Within DFT-PBEsol, YZn2GaAl [Imm2] (remark: without LO-TO splitting) is found to have a top optical phonon of 284 cm⁻¹.
Within DFT (LDA), NbRh<sub>2</sub>Cu [P4/mmm] is found to have a density of states within about 0.2 eV of the Fermi level of 0.249 states/eV per atom and a mean Fermi velocity of 5.013 10⁵ m/s.
Within SCAN+rVV10, PF3 [Ama2] (at 2 GPa) is found to have a theoretical band gap of 6.05 eV.
Within DFT-PBEsol, ordered AlP<sub>0.4</sub>As<sub>0.6</sub> [Cm] is found to have a hole mass (harmonic mean over directions) of 0.310 m_e.
GdPd<sub>2</sub>In [Fm-3m] was studied in PET-OMat-S (machine-learned potential), where its volume equals 20.1 Å³ per atom. Experimentally, it has a volume of 19.27 Å³/atom (diffraction).
Within SevenNet-0 (machine-learned potential), SrPbLaTaO<sub>6</sub> [Cm] (lattice fixed to that of BaSrLaTaO<sub>6</sub>) (remark: without LO-TO splitting) is found to have a top optical phonon of 707 cm⁻¹.
Within DFT-r2SCAN, Pb<sub>7</sub>C<sub>3</sub> [Imm2] (remark: without LO-TO splitting) is found to have a top optical phonon of 510 cm⁻¹.
Within DFT-PBEsol, ordered YAs<sub>0.2</sub>Sb<sub>0.8</sub> [I4/mmm] (remark: without LO-TO splitting) is found to have a top optical phonon of 196 cm⁻¹.